{"formula": "Ba2Ca4SeS5", "sg": "C2/m", "xc": "GGA-PBEsol", "static relative permittivity": 17.7}
{"formula": "pyrochlore Lu₂Ti₂O₇", "xc": "r²SCAN", "static relative permittivity": 274.8}
{"formula": "Ge1 O6 Sn1 Zn2", "sg": "R3", "xc": "GGA-PBEsol", "static relative permittivity": 15.7}
{"formula": "dolomite-type SrMgC₂O₆", "case": "under biaxial strain of +2% in the (0001) plane, other dimensions fixed", "xc": "GGA-PBEsol", "static relative permittivity": 9.5}
{"formula": "orthorhombic YInO₃", "case": "biaxially strained by -1.6% in the (010) plane", "xc": "GGA-PBEsol", "static relative permittivity": 22.3, "measured": "unstrained YInO3 (P63cm): static permittivity 10 (295 K, impedance spectroscopy)"}
{"formula": "Al1 Ga1 O4 S2 Y2", "sg": "I4mm", "xc": "GGA-PBEsol", "static relative permittivity": 11.4}
{"formula": "Al3 As8 Ca6 Ga1", "sg": "P1", "xc": "r²SCAN", "static relative permittivity": 18.4}
{"formula": "CaCdOS", "sg": "P63mc", "case": "on the lattice of CaCdOSe", "xc": "r²SCAN+D4", "static relative permittivity": 12.4}
{"formula": "HgZnC4N4S4", "sg": "I-4", "xc": "GGA-PBEsol", "static relative permittivity": 5.1}
{"formula": "Ag2ZnSiS4", "sg": "Pc", "case": "-1.5% biaxial strain in the (010) plane", "xc": "GGA-PBEsol", "static relative permittivity": 9.1}
{"formula": "Cd1 Na2 S3 Si1 Te1", "sg": "Cm", "xc": "GGA-PBEsol", "static relative permittivity": 9.1}
{"formula": "F4 La2 S2 Sr1", "sg": "I4/mmm", "xc": "GGA-PBEsol", "static relative permittivity": 14.3}
{"formula": "Ra1 Se2", "sg": "C2/c", "case": "keeping the RaS₂ lattice", "xc": "GGA-PBEsol", "remark": "doubtful", "static relative permittivity": 16.3}
{"formula": "Ba2 Bi1 Nb1 O6", "sg": "R3̄", "xc": "GGA-PBEsol", "static relative permittivity": 183.1}
{"formula": "cristobalite-type PNO", "sg": "I2₁2₁2₁", "case": "uniaxial strain ε = +1.6% along [100]", "xc": "r²SCAN+D4", "static relative permittivity": 6.0}
{"formula": "Cu1 In1 S3 Sr1", "sg": "Cmcm", "xc": "GGA-PBEsol", "remark": "doubtful", "static relative permittivity": 21.3}
{"formula": "Cs2 I1 N3", "sg": "P4/mbm", "xc": "GGA-PBEsol", "static relative permittivity": 6.7}
{"formula": "Al1 Lu1 O6 W1", "sg": "P312", "xc": "r²SCAN", "static relative permittivity": 22.6}
{"formula": "MgCaO2", "sg": "R-3m", "case": "on the lattice of MgCdO2", "xc": "LDA+U", "static relative permittivity": 12.0}
{"formula": "F4 K2 O2 W1", "sg": "C2/m", "xc": "r²SCAN+D3(BJ)", "static relative permittivity": 9.3}
{"formula": "Cs2 Pd1 Te2", "sg": "Immm", "xc": "r²SCAN", "remark": "doubtful", "static relative permittivity": 9.6}
{"formula": "Be2 S4 Se1 Zn3", "sg": "I4̄m2", "case": "[100]–[001] shear strain: +3.6%", "xc": "GGA-PBEsol", "static relative permittivity": 8.5}
{"formula": "ordered SrTe₀.₈Se₀.₂", "sg": "C2/m", "xc": "GGA-PBEsol", "static relative permittivity": 11.7}
{"formula": "beta-Ga₂Se₃", "sg": "Cc", "case": "biaxially strained by +4.5% in the (010) plane", "xc": "GGA-PBEsol", "remark": "doubtful", "static relative permittivity": 12.7}
{"formula": "Au1 Br1 Rb2", "sg": "R3̄m", "case": "keeping the Rb₂AuCl lattice", "xc": "GGA-PBEsol", "static relative permittivity": 5.4}
{"formula": "SrHfN2", "sg": "P4/nmm", "xc": "r²SCAN", "static relative permittivity": 23.2}
{"formula": "Sr3AsCl3", "sg": "Pm-3m", "xc": "GGA-PBEsol", "static relative permittivity": 10.4}
{"formula": "La1 Nb1 O4", "sg": "I4₁/a", "xc": "GGA-PBEsol", "static relative permittivity": 18.2, "measured": "La1 Nb1 O4 (C2/c): static permittivity 20 (ceramic, microwave frequency)"}
{"formula": "Na2 O4 Te1", "sg": "I4̄2m", "xc": "r²SCAN", "static relative permittivity": 4.1}
{"formula": "RbCaCO3F", "sg": "P-6m2", "xc": "GGA-PBEsol", "static relative permittivity": 7.9}
{"formula": "Na1 Se1 Te1 Y1", "sg": "I2₁2₁2₁", "xc": "r²SCAN", "remark": "doubtful: it relaxed to a cell whose proportions differ from the given one's by over 8%", "static relative permittivity": 9.8}
{"formula": "SrAl2O4", "sg": "C2", "xc": "GGA-PBEsol", "static relative permittivity": 12.0}